Compound; Space group; System; experiment; Method; Remark; Result
GeSiO4 (100); Cmmm, orthorhombic; 12.1 Å film; -; DFT-PBEsol; -; E_vac − E_CBM 5.28 eV
hexagonal Pd2Ge; -; -; -; DFT-PBE; -; ΔEf -0.53 eV per atom
CaPbTe2; -; (11-20) thin film, about 9 Å thick ({110} on the underlying cubic axes); -; DFT-PBEsol; -; E_vac − E_CBM 3.31 eV
BaMn2As2; I4/mmm, tetragonal; -; ordered moment = 3.88 μB (tetragonal ThCr2Si2-type, for Mn, 10 K, neutron powder diffraction); AM05; not the ground state; "mean density of states in a window of roughly ±0.2 eV centred on EF 0.757 states/eV per atom; electron spin polarization in an energy window around EF -18.12 %; largest on-site spin moment 2.009 Bohr magnetons"
alpha-MoB2 (10-11); P6/mmm, hexagonal; 4.1 Å film; -; DFT-r2SCAN; -; WF 4.86 eV
NbC; -; (001) thin film, about 11 Å thick, with Hf for the outermost Nb; -; DFT-PBE; -; mean density of states in a window of roughly ±0.2 eV centred on EF 0.315 states/eV per atom
theta-Al2O3 (001); C2/m, monoclinic; 11.0 Å film; Al2O3 (phase not stated): electron affinity = 1 eV; DFT-r2SCAN; -; E_vac − E_CBM 3.25 eV
GaAlP2; P3m1; (11-20) surface, 3.8 Å film; -; optB88-vdW; -; E_vac − E_CBM 3.77 eV
monoclinic Ag2CO3 (001); -; 9.8 Å film; -; DFT-r2SCAN; -; ionization potential (IP) 6.40 eV
SrAu2 (11-20); P6/mmm, hexagonal; 7.2 Å film; -; SevenNet-l3i5 (machine-learned potential); -; γ_surf 0.56 J/m2
Al4As2SbP; R3m, rhombohedral; neutral As monovacancy (site 1 of 2), 32-atom cell, from the pure elements; -; DFT-PBEsol; doubtful: it includes the strain energy of another functional's geometry; energy of formation 3.50 eV
GaSe; P-6m2; Zn substituting for Ga (site 2 of 2), under +1% of biaxial strain in the (0001) plane, 1 in 16; -; PBE+D3(BJ); doubtful; "net μ_spin per cell 0.083 Bohr magnetons; largest on-site spin moment 0.005 Bohr magnetons"
InSbTe3; R3m, rhombohedral; atomically thin sheet, 2 layers; -; PBE+D3(BJ); doubtful; ionization potential (IP) 4.51 eV
Bi2Sb2S3Te3; Cm, monoclinic; neutral Bi monovacancy (next to 6 S), 30-atom cell; -; r2SCAN+D3(BJ); -; "avg. 1NN radial relaxation around the defect (+ outward, − inward) 0.280 angstrom; greatest distance moved by any host atom 0.981 angstrom"
YScTa2O8; P2; -; -; DFT-PBEsol; -; computed band gap 4.11 eV
MnP-type NiSi; Pnma; (001) surface, 11.0 Å film; -; DFT-PBE; doubtful: it includes the strain energy of another functional's geometry; γ_surf 2.02 J/m2
ScBiSSeTe; -; neutral Se monovacancy (next to 2 Bi and 1 Sc) in a sheet, 20-atom cell; -; DFT-PBE; doubtful; ionization potential (IP) 4.97 eV
Ca3Cu2O4Cl2 (101); I4/mmm, tetragonal; 11.4 Å film; -; DFT-PBE; -; "mean nearest-neighbour distance 2.216 angstrom; geometric slab thickness excluding atomic radii 11.25 angstrom; minimum interatomic distance 1.906 angstrom"
α-quartz SiO2 (0001); P3_121, trigonal; 9.2 Å film; SiO2 (phase not stated): electron affinity = 0.9 eV; DFT-PBE; -; E_vac − E_CBM 4.77 eV
RhCd2; P4/mmm, tetragonal; neutral Cd-on-Rh antisite, under -0.8% of biaxial strain in the (001) plane, 24-atom cell; -; DFT-PBEsol; -; mean density of states in a window of roughly ±0.4 eV centred on EF 0.361 states/eV per atom
rocksalt SnS; -; -; volume = 24.39 Å³/atom (diffraction); PET-OMAD-S (machine-learned potential); -; V/N 23.6 Å³ per atom
Hf2ZrTiO8; P-42m, tetragonal; Ta at the Zr position, 1 in 4; -; DFT-PBE; -; "net μ_spin per cell 1 Bohr magnetons; largest on-site spin moment 0.414 Bohr magnetons"
wurtzite GaN (10-10); P6_3mc, hexagonal; 5.5 Å film; -; PBE+D4; doubtful: it includes the strain energy of another functional's geometry; γ_surf 1.98 J/m2
TiMoN2O2; C2/m; (001) surface, 6.3 Å film; -; MACE-MPA-0 (machine-learned potential); -; γ_surf 0.18 J/m2
α-SnO; P4/nmm, tetragonal; -; -; DFT (LDA); -; mean density of states in a window of roughly ±0.2 eV centred on EF 0.037 states/eV per atom
Co3Al4; C2/m; (001) surface, 13.5 Å film; -; DFT-PBEsol; -; mean density of states in a window of roughly ±0.2 eV centred on EF 0.980 states/eV per atom
Fe4Co; I4/m; (110) surface, 9.0 Å film; -; DFT-PBE; -; WF 4.02 eV
MoWSSe3; P3m1; neutral W vacancy, 24-atom cell; -; HSEsol; -; largest on-site spin moment 0.006 Bohr magnetons
PbI2; Cmce, orthorhombic; atomically thin sheet, 4 layers; -; rev-vdW-DF2; -; E_vac − E_CBM 4.07 eV
CuSnO2; P4mm, tetragonal; -; -; DFT-PBE; -; "mean density of states in a window of roughly ±0.2 eV centred on EF 0.478 states/eV per atom; average vF 3.092 10⁵ m/s"
SnSi4C5; R3m, rhombohedral; neutral Si monovacancy (site 1 of 4), 30-atom cell; -; DFT-PBE; doubtful: the moment doesn't fit the electron count, so bands are partly filled on this k-mesh; "net μ_spin per cell 0.743 Bohr magnetons; largest on-site spin moment 0.117 Bohr magnetons"
BaIn2Al2; Imm2, orthorhombic; Si at the Al position (4-fold site), 25% Si; -; RPBE; -; mean density of states in a window of roughly ±0.4 eV centred on EF 0.317 states/eV per atom